Simulation summary

Calculations on V15Co (Cmmm) with MACE-MPA-0 (machine-learned potential) yield a VRH shear modulus G of 41.57 GPa, a polycrystalline Young's modulus (Hill) of 116.3 GPa and a VRH Poisson's ratio of 0.399. Experiment gives V0.9375Co0.0625 (alloy, Im-3m) a shear modulus of 52.5 GPa (ultrasonic pulse-echo).
Calculations on Pd$_{4}$ZrHf$_{2}$Si$_{4}$ (No. 71) with GGA-PBEsol yield a VRH shear modulus G of 95.09 GPa, a polycrystalline Young's modulus (Hill) of 243.1 GPa, a VRH Poisson's ratio of 0.279, a polycrystalline longitudinal sound velocity of 5.712 km s⁻¹, an aggregate shear-wave velocity V$_{S}$ of 3.165 km s⁻¹ and a Debye temperature from elastic wave velocities of 419.3 K.
Calculations on PbSnPd$_{4}$Sc$_{4}$ (No. 83) with PET-OMat-S (machine-learned potential) yield a VRH shear modulus G of 37.47 GPa, a polycrystalline Young's modulus (Hill) of 99.15 GPa, a maximum zone-centre vibrational frequency of the computational cell of 229.8 1/cm, a Sc$_{2}$Pd$_{2}$Sn–Sc$_{2}$Pd$_{2}$Pb mixing energy (P4/mbm endmembers as reference) of -2.217 meV per atom, a VRH Poisson's ratio of 0.323 and a polycrystalline longitudinal sound velocity of 4.269 km s⁻¹.
With PET-MAD-S 1.6+D3(BJ) (machine-learned potential), we obtain for ordered ZnTe$_{0.375}$Se$_{0.625}$ (No. 8) a VRH shear modulus G of 17.57 GPa, a polycrystalline Young's modulus (Hill) of 44.41 GPa, a maximum zone-centre vibrational frequency of the computational cell of 220.6 1/cm, a ZnTe–ZnSe mixing energy (R-3m endmembers as reference) of 9.630 meV per atom and a VRH Poisson's ratio of 0.264.
Calculations on GaNi$_{2}$CoY$_{4}$ (No. 25) with PET-OMat-S (machine-learned potential) yield a VRH shear modulus G of 21.23 GPa, a polycrystalline Young's modulus (Hill) of 57.95 GPa, a maximum zone-centre vibrational frequency of the computational cell of 203.4 1/cm, an Y$_{4}$Co$_{3}$Ga–Y$_{4}$Ni$_{3}$Ga mixing energy (Pmm2 endmembers as reference) of 6.948 meV per atom, a VRH Poisson's ratio of 0.365 and a polycrystalline longitudinal sound velocity of 4.091 km s⁻¹.
With GGA-PBEsol, we obtain for Ga$_{2}$AgCuSe$_{4}$ (No. 82) a VRH shear modulus G of 24.04 GPa, a polycrystalline Young's modulus (Hill) of 64.23 GPa, a CuGaSe$_{2}$–AgGaSe$_{2}$ mixing energy (I-42d endmembers as reference) of 7.825 meV per atom, a VRH Poisson's ratio of 0.336, a polycrystalline longitudinal sound velocity of 4.139 km s⁻¹ and an aggregate shear-wave velocity V$_{S}$ of 2.057 km s⁻¹.
Calculations on ordered Cs$_{0.75}$Rb$_{0.25}$Hg (No. 1) with PET-MAD-S 1.6 (machine-learned potential) yield a VRH shear modulus G of 4.30 GPa, a polycrystalline Young's modulus (Hill) of 11.02 GPa, a maximum zone-centre vibrational frequency of the computational cell of 70.77 1/cm, a VRH Poisson's ratio of 0.281, a polycrystalline longitudinal sound velocity of 1.544 km s⁻¹ and an aggregate shear-wave velocity V$_{S}$ of 0.852 km s⁻¹.
Calculations on AlPdIrZr (No. 216) with PET-OMat-S (machine-learned potential) yield a VRH shear modulus G of 11.26 GPa, a polycrystalline Young's modulus (Hill) of 33.06 GPa, an elastic tensor component C$_{11}$ of 175.8 GPa, an elastic tensor component C$_{12}$ of 169.8 GPa, an elastic tensor component C$_{44}$ of 24.88 GPa and a VRH Poisson's ratio of 0.468.
Calculations on Ni$_{4}$RhPd$_{3}$As$_{2}$P$_{2}$ (No. 107) with PET-OMat-S (machine-learned potential) yield a VRH shear modulus G of 26.82 GPa, a polycrystalline Young's modulus (Hill) of 76.31 GPa, a maximum zone-centre vibrational frequency of the computational cell of 389.9 1/cm, a Rh$_{2}$Ni$_{2}$AsP–Pd$_{2}$Ni$_{2}$AsP mixing energy (P4mm endmembers as reference) of 3.397 meV per atom, a VRH Poisson's ratio of 0.422 and a polycrystalline longitudinal sound velocity of 4.723 km s⁻¹.
Calculations on CoFe$_{2}$Mn (No. 25) with PET-OMat-S (machine-learned potential) yield a VRH shear modulus G of 85.79 GPa, a polycrystalline Young's modulus (Hill) of 219.4 GPa, a VRH Poisson's ratio of 0.279, a polycrystalline longitudinal sound velocity of 5.823 km s⁻¹, an aggregate shear-wave velocity V$_{S}$ of 3.226 km s⁻¹ and a Debye temperature from elastic wave velocities of 475.9 K.
With PET-MAD-S 1.6 (machine-learned potential), we obtain for Nb$_{4}$Ti$_{3}$Ta$_{2}$ (No. 69) a VRH shear modulus G of 15.50 GPa, a polycrystalline Young's modulus (Hill) of 44.58 GPa, a maximum zone-centre vibrational frequency of the computational cell of 207.6 1/cm, a VRH Poisson's ratio of 0.438, a polycrystalline longitudinal sound velocity of 3.931 km s⁻¹ and an aggregate shear-wave velocity V$_{S}$ of 1.307 km s⁻¹.
With EAM (force field), we obtain for Ag$_{8}$Pd$_{3}$ (No. 12) a VRH shear modulus G of 36.34 GPa, a polycrystalline Young's modulus (Hill) of 98.53 GPa, a VRH Poisson's ratio of 0.355, a polycrystalline longitudinal sound velocity of 3.844 km s⁻¹, an aggregate shear-wave velocity V$_{S}$ of 1.821 km s⁻¹ and a Debye temperature from elastic wave velocities of 240.7 K.